{"compound": "cubic Mg2Si", "method": "r2SCAN+rVV10", "volume [Å³ per atom]": 21, "lab value": "volume 21.34 Å³/atom (diffraction)"}
{"compound": "InMgPt2", "space_group": "P4/mmm, No. 123", "method": "DFT (LDA)", "density of states within about 0.2 eV of the Fermi level [states/eV per atom]": 0.249}
{"compound": "Ti5Ga", "space_group": "Cmmm", "method": "DFT (r2SCAN)", "density of states within about 0.2 eV of the Fermi level [states/eV per atom]": 1.157}
{"compound": "As2Na3Rb3", "space_group": "R-3m, No. 166", "method": "DFT (LDA)", "volume [Å³ per atom]": 34}